Simulation summary

formula; symmetry; case; lab value; method; remark; highest-frequency Γ mode without LO–TO splitting [cm⁻¹]
GaAl2P3 (gallium aluminum phosphide); C222_1; -; -; DFT (PBEsol); without LO-TO splitting; 445
ScCu2AlO4; P-3m1; -; -; DFT (r2SCAN); without LO-TO splitting; 771
tetragonal CuO2Sr; -; -; CuO2Sr (Cmcm): highest zone-centre phonon 580 cm⁻¹ (single crystal, polarized far-infrared reflectivity fit); DFT (PBEsol); without LO-TO splitting; 519
Cs2TlInCl4 (cesium thallium indium chloride); P2/m; -; -; DFT (PBEsol); without LO-TO splitting; 143
BiTiO3 (bismuth titanium oxide); R-3c; -; -; DFT (PBEsol); without LO-TO splitting; 645
CaAlGa3O7 (calcium aluminum gallium oxide); P1; under uniaxial strain of +2% in the [010] direction; -; hybrid DFT (HSE06); without LO-TO splitting; 878
orthorhombic lanthanum tantalate; -; -; LaTaO4 (P21/c): highest zone-centre phonon 832 cm⁻¹ (polycrystal, 97.5% dense, infrared reflectivity fit); DFT (PBEsol); without LO-TO splitting; 817
CdHg3Zn2Se6; P3m1; -; -; DFT (PBEsol); without LO-TO splitting; 220
B20 AlPt; P2_13; (111)-plane biaxial strain: +0.8%; -; hybrid DFT (HSE06); without LO-TO splitting; 345
BrCl3Zr; Pmn2_1; -; -; HSE06+D3(BJ); without LO-TO splitting; 424
MgHfN2; I41/amd; -; -; PET-OMAD-S (machine-learned potential); without LO-TO splitting; 557
PtSe3TeZr; P3m1; in the unit cell of HfZrSe3Te; -; r²SCAN+rVV10; without LO-TO splitting; 251
C3NSc5; P6_3mc; shear strain of +4.5% between the [0001] and [1-100] directions; -; DFT (PBEsol); "doubtful: differences from other cells or methods may come from unequal k-meshes, smearings or other settings; without LO-TO splitting"; 637
Mn3ZnC; Pm-3m; -2.4% biaxial strain in the (110) plane; -; DFT (r2SCAN); without LO-TO splitting; 731
Ti-Cu-Pt-Al compound TiCuPtAl; F-43m; -; -; DFT (r2SCAN); without LO-TO splitting; 288
Cd3Mg2S4Se; R3m; -; -; MACE-MPA-0 (machine-learned potential); without LO-TO splitting; 348